Nb2MoO8 in Cmm2, +1% biaxial strain in the (001) plane; r²SCAN; electron effective mass 2.48 m_e
GeInSbTe₄ in Cm, constrained to the GeBiSbTe₄ lattice; rev-vdW-DF2; density of states within about 0.4 eV of the Fermi level 0.287 states/eV per atom
Nb₂TaSi₆ in I2₁2₁2₁, I212121 chemical order, 67% hetero-pairs; r2SCAN+rVV10; density of states within about 0.4 eV of the Fermi level 0.295 states/eV per atom; energy relative to the C222 order 0.047 meV/atom
Mo₂Sr₂CP₂ in C2/m, +1% isotropic strain within the (100) plane; r²SCAN; longest distance from Sr to its first shell of neighbours 2.852 Å; strain normal to the (100) plane -0.834 %
rhombohedral AlBiO₃, (101̄0) in-plane biaxial strain of +2%, no out-of-plane cell relaxation; r²SCAN; mean in-plane stress, positive in tension 5.629 GPa
PbAl₄ in P3̄m1; r²SCAN; volume 19.9 Å³/atom
BaPdCl6 in R-3m; M05-2X (remark: doubtful: the run may have ended in a false, metastable or unconverged electronic or spin state); calculated band gap 4.39 eV
Sc₅Ge₃ in P6₃/mcm; HISS; calculated band gap 0.00 eV
Al₂In₃B₃P₈ in P222, -1% isotropic strain within the (010) plane; r²SCAN; hole mass (harmonic mean over directions) 0.257 m_e; energy relative to the unstrained cell 2.060 meV/atom; mean in-plane stress, positive in tension -1.743 GPa
lead titanate in R3̄c; r²SCAN; volume 12.2 Å³/atom [observed: PbTiO3 (P4mm): volume 12.63 Å³/atom (diffraction)]
HfZrSr₂O₆ in P2₁/c; r²SCAN; density 6.533 g/cm³; mean distance to the nearest neighbour 2.170 Å; lattice constant a 5.782 Å; lattice constant b 5.812 Å; lattice constant c 10.02 Å; β of the conventional cell 125.2 °
Ge₂SnS₃ in P3̄m1; HSE (remark: doubtful: it includes the strain energy of another functional's geometry); formation energy -0.17 eV/atom
Li2SiS2Se in Imm2; PET-OMAD-S (machine-learned potential); formation energy -1.00 eV/atom
Pd4NiCoSn2 in Pmmm; r²SCAN; volume 15.1 Å³/atom
TlAsP₂S₆ in P2₁; M05; calculated band gap 3.92 eV
HfSnK₂Se₄ in P1̄; LDA (remark: doubtful: it includes the strain energy of another functional's geometry); formation energy -1.07 eV/atom
Ta₈BP₃ in P422; LDA (remark: doubtful: it includes the strain energy of another functional's geometry); formation energy -0.67 eV/atom
Al₇Cu₆Co in P2/m; r²SCAN; volume 12.6 Å³/atom
Sn₄Pd₂Ni in Cm; r²SCAN; lattice constant a 12.63 Å; lattice constant b 4.171 Å; lattice constant c 5.412 Å; density 8.983 g/cm³; mean distance to the nearest neighbour 2.688 Å; β of the conventional cell 104.5 °
Ca4GaTaO8 in Cmmm; mBJ (remark: doubtful); hole mass (harmonic mean over directions) 1.944 m_e
Ge₄SeF₆ in R3; HSE; calculated band gap 3.38 eV
zircon lutetium orthovanadate, uniaxially strained by -1% along [110]; HLE16 (remark: doubtful); hole mass (harmonic mean over directions) 5.292 m_e
Hg₃PI₃ in Pm; HSE12; electron effective mass 0.16 m_e
SnGaIrCa in Cmc2₁; HSE; formation energy -0.65 eV/atom